First-principles data

Within rVV10, triclinic C2H5N11O2 [No. 2] (remark: doubtful) is found to have a mh* (harmonic average over directions) of 8.364 m_e.

Within r²SCAN, La3Y2LuO9 [P3m1] (-1.5% biaxial strain in the (10-10) plane) (remark: doubtful: the result may have an error that comes from the set-up or the analysis) is found to have a maximum distance from Y to its first-shell neighbors of 2.650 Å.

Within PET-OMat-S (machine-learned potential), orthorhombic CdSn2S3 [No. 65] (remark: doubtful: it includes the strain energy of another functional's geometry) is found to have a configurational energy (I4/mmm ordering taken as zero) of 17.43 meV atom⁻¹.

Within r²SCAN, palmierite-type Sr3V2O8 ((0001) plane strained biaxially by +3%) (remark: doubtful) is found to have a mh* (harmonic average over directions) of 2.297 m_e.

Within PET-OMAD-S (machine-learned potential), orthorhombic TiV2TaSi4 [No. 25] (remark: doubtful: it relaxed to a cell whose proportions differ from the given one's by over 8%) is found to have a formation enthalpy of -0.43 eV/atom.

orthorhombic Y2FeNiGe4 [No. 38] was studied in vdW-DF2, where its mean atomic volume equals 19.6 Å^3/atom.

Ge2SiN4 [I-42d] was studied in HSE, where its a-axis lattice constant equals 6.708 Å, its cell length c equals 6.591 Å, its mass density equals 5.137 g/cm^3, its average nearest-neighbor distance ⟨dNN⟩ equals 1.767 Å, its shortest bond length from Ge to its first coordination sphere equals 1.842 Å and its maximum distance from Ge to its first-shell neighbors equals 1.842 Å.

Hf4InC2As [P-6m2] was studied in GGA-PBEsol, where its density of states N(E) averaged over approximately EF ± 0.2 eV equals 0.395 states/eV per atom.

rhombohedral Pb4SnSe5 [No. 166] was studied in r2SCAN+rVV10 (remark: doubtful: it includes the strain energy of another functional's geometry), where its formation enthalpy equals -0.64 eV/atom.

Within HSE, Co2AuCuSn4 [P-3m1] is found to have a calculated band gap of 0.00 eV.

tetragonal MgInSnP [No. 99] was studied in r²SCAN, where its mean atomic volume equals 25.8 Å^3/atom.

tetragonal Ti3Cu4 [No. 139] (uniaxial strain ε = -0.75% along [110]) was studied in GGA-PBEsol, where its net spin moment equals 0.05 μ_B/atom.

Within TASK, CaIrO3-type MgGeO3 ((001) plane strained biaxially by -0.5%) is found to have a calculated minimum vertical band gap of 4.812 eV. Measurements on unstrained MgGeO3 (Pbca) find an optical gap of 5.68 eV (polycrystal, 295 K, diffuse reflectance).

monoclinic C6H14N4O6 [No. 14] ((100) plane strained biaxially by +1.5%) was studied in HSE06+D3, where its a-axis lattice constant equals 4.931 Å, its unit-cell parameter b equals 10.56 Å, its cell length c equals 10.32 Å, its mass density equals 1.518 g/cm^3, its average nearest-neighbor distance ⟨dNN⟩ equals 1.102 Å and its shortest bond length from C to its first coordination sphere equals 1.086 Å. As measured, C6H14N4O6 (P21/c) has a = 5.108, b = 10.539, c = 10.223 Å (200 K, X-ray diffraction, on the paper's own axes).

Ba2FeBiO6 [Fm-3m] was studied in MS-B86bl (remark: not the ground state), where its formation enthalpy equals -1.77 eV/atom.

orthorhombic Co3Pt2PdNi2 [No. 47] (uniaxial strain ∥ [001]: +2.4%, transverse dimensions constant) was studied in DFT-LDA, where its density of states N(E) averaged over approximately EF ± 0.2 eV equals 1.290 states/eV per atom, its spin polarisation near the Fermi level equals -70.19 % and its largest local spin magnetic moment μ_spin equals 1.922 μ_B.